DFT results

Task: estimate the HSE06 result for PbSnO3 in R-3.
Answer: calculated direct gap E_g,dir 4.422 eV
Experiment gives PbSnO3 (Fd-3m) a band gap of 2.8 eV (powder, UV-vis diffuse reflectance).

Task: estimate the r2SCAN+D3(BJ) result for BiSbTe3 in P2/m, No. 10.
Answer: shortest bond length from Te to its first coordination sphere 2.985 Å and maximum first-shell Te–neighbour separation r_max 3.225 Å

Q: What does r2SCAN give for CdMgSe2 in P-4m2, No. 115 ((100) plane strained biaxially by +1.5%)?
A: The strain energy per atom is 3.066 meV atom⁻¹ and the avg. in-plane stress (+ = tension) is 1.191 GPa.

Q: What does MS0 give for CaSi2Zn2 in P6_3/mmc, No. 194 (remark: doubtful)?
A: The N(E) within ~0.2 eV of E_F is 0.415 states/eV per atom.